silver aluminium diselenide [Pmn2$_{1}$] / SCAN+rVV10 / calculated energy gap 0.2 eV; vs measured: AgAlSe2 (I-42d): band gap = 2.55 eV